Compound, Space group, Case, measured, Method, Remark, Result
defect stannite ZnGa2Se4, -, -, "ZnGa2Se4 (alloy, I-42m): highest zone-centre phonon = 265.3 cm⁻¹ (Raman)", r²SCAN, without LO-TO splitting, highest-frequency Γ mode without LO–TO splitting 272 cm^-1
antiperovskite Er3AlC, -, mobile electrons, -, HSE, -, Seebeck coefficient S at T = 600 K and doping concentration 1e+18 cm⁻³ -31 μV/K; Seebeck coefficient S at T = 600 K and doping concentration 1e+19 cm⁻³ -32 μV/K; Seebeck coefficient S at T = 600 K and doping concentration 1e+20 cm⁻³ -41 μV/K; Seebeck coefficient S at T = 600 K and doping concentration 1e+21 cm⁻³ -44 μV/K
arsenopyrite-type RuSbTe, P21/c, holes, -, r2SCAN+SOC, "The undoped crystal's own electrons and holes change the coefficient by 10 μV/K or more up to 10¹⁸ per cm³ at 600 K and up to 10¹⁹ at 900 K, and the second set's often at heavier doping and lower temperature too. Those values hang on the gap, and on giving electrons and holes the same relaxation time. r2SCAN usually makes a gap too narrow. HSE06 gives these bands a gap of 1.05 eV", Seebeck coefficient S at T = 600 K and doping concentration 1e+18 cm⁻³ 574 μV/K; Seebeck coefficient S at T = 600 K and doping concentration 1e+19 cm⁻³ 446 μV/K; Seebeck coefficient S at T = 600 K and doping concentration 1e+20 cm⁻³ 255 μV/K; Seebeck coefficient S at T = 600 K and doping concentration 1e+21 cm⁻³ 120 μV/K
ordered In0.875Ga0.125P, "F-43m, #216", holes in the valence band, -, HSE06+SOC, -, (S²σ/τ)_max at room temperature 13 ×10¹⁰ W/(m K² s); (S²σ/τ)_max at T = 600 K 41 ×10¹⁰ W/(m K² s); (S²σ/τ)_max at T = 900 K 69 ×10¹⁰ W/(m K² s)